The (11-20) surface plane of Ag1 Se2 Y1 (space group P3m1, no. 156) (8.3 Å film) was studied in HSE06@PBE, where its calculated energy band gap equals 2.75 eV.
The (010) surface plane of Ta1 Zr1 (space group Cmmm, no. 65) (7.2 Å film) was studied in EAM (force field), where its γ_surf equals 1.60 J/m².
The (010) surface plane of Nb3 Zr1 (space group Cmmm, no. 65) (9.6 Å film) was studied in ADP (force field), where its γ_surf equals 1.27 J/m².
Within r²SCAN+rVV10, Cu_Ge (site 1 of 2) in Ge2 Sb2 Sn1 Te6 (space group Cm, no. 8) (1 in 6) is found to have a density of states within about 0.4 eV of the Fermi energy of 0.159 states/eV per atom.
Within DFT-PBEsol, MgS2 (space group R-3m) is found to have a cell parameter a of 3.933 Å, a c lattice constant of 13.62 Å, a ρ of 2.414 g cm⁻³, an average nearest-neighbor distance ⟨dNN⟩ of 2.257 Å and a shortest interatomic distance d_min of 2.096 Å.
Within r²SCAN+D3(BJ), a neutral C vacancy in Ta2CN (space group P3m1) (36-atom cell) is found to have a density of states within about 0.4 eV of the Fermi energy of 0.443 states/eV per atom.
The (11-20) surface of Y2Sc2Si3 (space group P-6m2) (4.7 Å film) was studied in DFT (r2SCAN), where its E_vac − E_CBM equals 3.36 eV.
Ag substituting for Li (13-fold site) in Li2Si (space group R-3m) (25% Ag) was studied in LAK, where its density of states within about 0.4 eV of the Fermi energy equals 0.185 states/eV per atom.
Within DFT-PBEsol, P_S (next to 1 Cu and 3 Zn) in Cu1 S2 Zn1 (space group P3m1, no. 156) (under +2% of biaxial strain in the (0001) plane, 5.56% P) is found to have a cell parameter a of 3.741 Å, a c lattice constant of 6.066 Å, a mean dopant–neighbour distance over the 4 closest atoms of 2.310 Å and a volumetric strain based on volume per atom of -0.341 %.
Within DFT (r2SCAN), the (001) surface of ZrSb (space group P213) (8.4 Å film) is found to have a work function Φ of 3.93 eV.
Within MACE-MPA-0 (machine-learned potential), Ce2BiO2 (space group I4/mmm) is found to have a mean atomic volume of 21.2 Å3/atom. Measurements on it find a volume of 22.35 Å³/atom (diffraction).
The (111) surface plane of bcc indium (10.7 Å film) was studied in DFT-PBE (remark: doubtful: it includes the strain energy of another functional's geometry), where its γ_surf equals 0.40 J/m². Experiment gives In (I4/mmm) a mean surface energy of 0.63 J/m² (generally measured just below the melting point).